F3 Li2 N3 Nb2 in C2, #5 | DFT-LDA (remark: doubtful: it includes the strain energy of another functional's geometry) | enthalpy of formation -2.0 eV atom⁻¹
Se4 Ta1 W1 in C2/m, #12 | PBE+D3(BJ) | enthalpy of formation -0.7 eV atom⁻¹
Ge1 Si1 in Pmma, #51 | PET-OMat-S (machine-learned potential) | enthalpy of formation 0.0 eV atom⁻¹
Ga3 In2 P5 in R3m, #160 | PET-OMat-S (machine-learned potential) | enthalpy of formation -0.3 eV atom⁻¹
Ag1 In1 Y1 in I4mm, #107 | PET-OMat-S (machine-learned potential) | enthalpy of formation -0.3 eV atom⁻¹
Ge1 Si1 Ti2 in Pmn2₁, #31 | r2SCAN meta-GGA | enthalpy of formation -0.7 eV atom⁻¹
cubic GeTe in Fm-3m | r2SCAN meta-GGA (remark: doubtful: it includes the strain energy of another functional's geometry) | enthalpy of formation 0.0 eV atom⁻¹ [experiment: GeTe (R3m): formation enthalpy -49.6 kJ/mol (at 298 K)]
Mg1 O3 Zn2 in P3m1, #156 | MACE-MPA-0 (machine-learned potential) | enthalpy of formation -2.0 eV atom⁻¹
Hf3 S16 Sn1 Zr4 in C2/m, #12 | PET-MAD-S 1.6+D3(BJ) (machine-learned potential) | enthalpy of formation -1.7 eV atom⁻¹
In4Ga4As4Bi3Sb in R3m | PET-OMat-S (machine-learned potential) | enthalpy of formation -0.1 eV atom⁻¹
corundum-type Ga₂O₃ | rev-vdW-DF2 (remark: doubtful: it includes the strain energy of another functional's geometry) | enthalpy of formation -2.0 eV atom⁻¹ [experiment: Ga2O3 (C2/m): formation enthalpy -1080 kJ/mol (298 K)]
La1 Nb1 O4 in P2/c, #13 | r2SCAN meta-GGA | enthalpy of formation -3.5 eV atom⁻¹
Ge4 Si5 Sn1 in Imm2, #44 | DFT-LDA | enthalpy of formation 0.1 eV atom⁻¹
Pt1 S2 Se1 Sn1 Te1, two-dimensional crystal | PET-OMat-S (machine-learned potential) | enthalpy of formation -0.3 eV atom⁻¹
Al3 Ni1 Sc2 in P3̄m1, #164 | PET-OMat-S (machine-learned potential) | enthalpy of formation -0.4 eV atom⁻¹
Al3In5N4P4 in Cm | DFT (PBE) (remark: doubtful: it includes the strain energy of another functional's geometry) | enthalpy of formation -0.2 eV atom⁻¹
In1 P2 S7 Tl1 in C2, #5 | LAK (remark: doubtful: it includes the strain energy of another functional's geometry) | enthalpy of formation -0.6 eV atom⁻¹
Ba2 O9 Sr1 Ti3 in Pm, #6 | SCAN (remark: doubtful: it includes the strain energy of another functional's geometry) | enthalpy of formation -3.5 eV atom⁻¹
Hf1 O8 Ta2 Zr1 in I4̄, #82 | DFT (PBEsol) | enthalpy of formation -3.0 eV atom⁻¹
Sn7Ge3Si2 in P3m1 | DFT (PBEsol) | enthalpy of formation 0.1 eV atom⁻¹
Al2 B1 N3 in Amm2, #38 | rev-vdW-DF2 | enthalpy of formation -1.1 eV atom⁻¹
O4 Ti1 W1 in Pmma, #51 | DFT-LDA (remark: doubtful: it includes the strain energy of another functional's geometry) | enthalpy of formation -2.8 eV atom⁻¹
IrPtGe2 in Pmc21 | DFT (PBE) | enthalpy of formation -0.4 eV atom⁻¹
Cd4 Hg3 Mg1 S4 Se4 in P3m1, #156 | PET-OMat-S (machine-learned potential) | enthalpy of formation -0.5 eV atom⁻¹
S2 Se2 V1 W1, two-dimensional crystal | PET-OMat-S (machine-learned potential) | enthalpy of formation -0.8 eV atom⁻¹
LaAu in Cmcm | r2SCAN meta-GGA | enthalpy of formation -0.9 eV atom⁻¹
FeMo2Ni2 in C2/m | LAK (remark: not the ground state; doubtful: it includes the strain energy of another functional's geometry) | enthalpy of formation 0.1 eV atom⁻¹
Hf3 S1 Se5 in R3, #146 | DFT-LDA (remark: doubtful: it includes the strain energy of another functional's geometry) | enthalpy of formation -1.4 eV atom⁻¹
Ge1 Ni1 Ti1 in Pnma, #62 | revTPSS (remark: doubtful: it includes the strain energy of another functional's geometry) | enthalpy of formation -0.8 eV atom⁻¹
NbSSe in R3m | MACE-MPA-0 (machine-learned potential) (remark: doubtful: it includes the strain energy of another functional's geometry) | enthalpy of formation -0.9 eV atom⁻¹
Al3 In1 N6 Sc2 in P31m, #157 | DFT (PBEsol) | enthalpy of formation -1.3 eV atom⁻¹
S3 Se1 Sn2 in Pmc2₁, #26 | DFT-LDA | enthalpy of formation -0.6 eV atom⁻¹